Computed values

| crystal | space group | case | functional | result | lab value |
|---|---|---|---|---|---|
| full-Heusler Co2VSi | - | - | Meep, on r2SCAN | wire-grid extinction ratio at 365 nm 39.3 dB; wire-grid transmittance at 365 nm 70 % | - |
| Nb3Cr3N | No. 227 | - | r²SCAN | shear modulus 119 GPa; Young's modulus 301 GPa | - |
| alpha-BaHf(PO4)2 | - | - | HSE06, on the structure from r2SCAN, of the electrons alone, at long wavelengths | birefringence in HSE06 0.019; refractive index in HSE06 1.651 | - |
| HfNi4As2(210) | No. 136 | spin polarisation off | r²SCAN | surface energy 1.6 J/m2 | - |
| KZnAs | No. 194 | - | HSE06 | computed band gap 1.2 eV | - |
| Cd2ZnSe3 | No. 44 | - | HSE06 | computed least direct gap 1.71 eV | Cd2ZnSe3 (alloy, P63mc): band gap 1.99 eV (295 K, photoluminescence) |
| Mn2FeZnN | No. 123 | - | r²SCAN | bulk modulus 145 GPa | - |
| VNiSi | No. 62 | - | r²SCAN | density 6.25 g/cm³; energy above competing phases -54 meV/atom; cohesive energy 5.27 eV/atom; states at Fermi level 0.22 per eV per atom | - |
| Sr3Ga8(110) | No. 71 | - | r²SCAN | work function 3.5 eV | - |
| AlHf4N3 | No. 194 | - | r²SCAN | ratio of the second-greatest to the greatest of the three principal plasma energies 0.93; share of sunlight that a flat surface absorbs 37 %; transmittance of daylight through a film 10 nm thick 17 %; plasmonic quality −ε1/ε2 at 633 nm 0.091; reflectance at 633 nm 62 %; contrast of the reflectance between polarisations at 633 nm 1 points | - |
| cubic BAs | F-43m | - | HSE06 | strongest Raman line above 50 cm⁻¹ in HSE06 719 cm⁻¹; scattering efficiency of the strongest Raman line above 50 cm⁻¹ in HSE06 3727.5 10⁻⁹ per cm and steradian; scattering efficiency of all the Raman lines above 50 cm⁻¹, longitudinal ones aside, in HSE06 3727.5 10⁻⁹ per cm and steradian; share of the strongest Raman line in the spectrum's area, in HSE06 100 %; highest vibration at Γ, without the longitudinal shift, in HSE06 719 cm⁻¹ | highest zone-centre phonon 698 cm⁻¹ (zinc blende, single crystal, 294 K, Raman spectroscopy) |
| BiPd2Te2 | P63/mmc | - | Ziman's formula (on r2SCAN's electron-phonon coupling, with PBEsol's spin-orbit correction) | rise of the phonon-limited resistivity with temperature at 300 K in r2SCAN, with any correction for spin-orbit coupling 0.343 % per K | - |
| aluminum monoselenide | No. 160 | - | HSE06 | computed least direct gap 3.32 eV; computed band gap with spin-orbit coupling 2.40 eV; density 3.14 g/cm³; energy above competing phases -11 meV/atom | - |
| SrAgAs | No. 194 | - | r2SCAN with the gap of HSE06, with independent particles | film's extinction coefficient k at 248 nm 1.93; film's refractive index n at 248 nm 1.92 | - |
| TaMn2Pd9 | I4/mmm | - | Meep, on r2SCAN | wire-grid extinction ratio at 365 nm 33.0 dB; wire-grid transmittance at 365 nm 69 % | - |
| Ca3SnF2 | No. 62 | temperature: 600, bands: hse06, carriers: holes, doping: 19 | phonons at Γ and the response to a field (r2SCAN) | static permittivity, as AMSET was given it 21.7; polar phonon's effective energy 25 meV | - |
| Fe3GaSi2 | P6/mmm | j: 1.15, double counting: fixed, bands: r2scan, kelvin: 600 | r2SCAN+DMFT at 600 K with J = 1.15 eV and a fixed double counting, paramagnetic, with an assumed rate for phonons | paramagnet's resistivity at 600 K by DMFT 126 μΩ cm | - |
| Sc2V3O8 | No. 12 | - | r2SCAN, with HSE06's ε∞ | static dielectric constant 18 | - |
| YSbTe(210) | No. 62 | - | r²SCAN | surface energy 0.7 J/m2 | - |
| ScTi9N9 | P-1 | - | r²SCAN | width of the hyperbolic range of photon energy 0.00 eV; chroma C* 11; lightness L* 83; redness a* -1; yellowness b* 11; least plasma energy over polarisations 2.80 eV | - |
| Li4Co3Fe(PO4)4 | No. 6 | - | r2SCAN+U | shear modulus 54 GPa; Young's modulus 138 GPa | - |
| thallium(III) selenide | No. 14 | - | optB86b-vdW | net magnetic moment 0.0 μB/atom | - |
| LiSc4Ni3 | I4/mmm | - | r²SCAN | formation energy -0.3 eV/atom | - |
| Sc3InS6 | No. 146 | - | r2SCAN+rVV10 | lattice thermal conductivity in its best direction at 300 K by the Boltzmann equation in r2SCAN 3.41 W/(m K) | - |